First-principles data

Crystal; Symmetry; System; Functional; V/N [Å³/atom]; experimental value
hexagonal CdSc2SnO6; P-6m2; -; MACE-MPA-0 (machine-learned potential); 13.6; -
orthorhombic ordered Hf0.5Ti1.5N; Amm2; under biaxial strain of +0.5% in the (010) plane; GGA-PBEsol; 12.9; -
monoclinic Co5Pd3; C2/m; -; MEAM (force field); 12.7; -
tetragonal CsMn2P2; I4/mmm; under biaxial strain of +1.6% in the (001) plane; MACE-MPA-0 (machine-learned potential); 22.0; unstrained CsMn2P2 (I4/mmm): volume = 23.87 Å³/atom (diffraction)